Computed values

Task: estimate the GGA-PBEsol result for Pb<sub>3</sub>CdTe<sub>4</sub> in #166.
Answer: isotropic shear modulus μ (Hill approximation) 19.35 GPa, modulus of elasticity (Hill average) 51.14 GPa, c<sub>11</sub> 72.28 GPa, c<sub>12</sub> 33.45 GPa and c<sub>13</sub> 38.05 GPa

Experiment gives RbF (Fm-3m) a shear modulus of 12.7 GPa (single crystal, Voigt-Reuss-Hill average of single-crystal constants), a Young's modulus of 33.35 GPa (NaCl structure, polycrystal, 298 K, Voigt-Reuss-Hill average of single-crystal constants, from single-crystal elastic constants), a C11 of 57 GPa (rock salt, single crystal), a C12 of 14 GPa (NaCl type, single crystal, 298 K) and a C44 of 9.25 GPa (300 K).
Q: What does LDA give for rock-salt RbF?
A: The isotropic shear modulus μ (Hill approximation) is 16.67 GPa, the modulus of elasticity (Hill average) is 43.74 GPa, the c<sub>11</sub> is 83.95 GPa, the c<sub>12</sub> is 16.09 GPa, the c<sub>44</sub> is 9.91 GPa and the maximum phonon frequency at Γ (simulation cell) is 190.6 1/cm.

In the lab, Sr (Fm-3m) shows a shear modulus of 6.03 GPa (α (A1), 298 K), a Young's modulus of 15.69 GPa (polycrystal, 298 K), a C11 of 17 GPa (from measured phonon spectra), a C12 of 12.04 GPa (from measured phonon spectra), a C44 of 9.9 GPa (from measured phonon spectra) and a Poisson's ratio of 0.284.
Q: What does LDA give for fcc Sr?
A: The isotropic shear modulus μ (Hill approximation) is 6.89 GPa, the modulus of elasticity (Hill average) is 17.83 GPa, the c<sub>11</sub> is 17.31 GPa, the c<sub>12</sub> is 13.00 GPa, the c<sub>44</sub> is 14.21 GPa and the Poisson's ratio (Voigt–Reuss–Hill average) is 0.294.

As measured, LiCl (Fm-3m) has a shear modulus of 19.23 GPa (NaCl structure, polycrystal, 298 K, Voigt-Reuss-Hill average of single-crystal constants, from single-crystal elastic constants), a Young's modulus of 47.97 GPa (NaCl structure, polycrystal, 298 K, Voigt-Reuss-Hill average of single-crystal constants, from single-crystal elastic constants), a C11 of 49.4 GPa (single crystal, 300 K), a C12 of 22.6 GPa (300 K) and a C44 of 24.95 GPa (single crystal, 295 K).
Task: estimate the GGA-PBEsol result for B1 LiCl.
Answer: isotropic shear modulus μ (Hill approximation) 24.02 GPa, modulus of elasticity (Hill average) 58.77 GPa, c<sub>11</sub> 64.42 GPa, c<sub>12</sub> 20.91 GPa and c<sub>44</sub> 25.66 GPa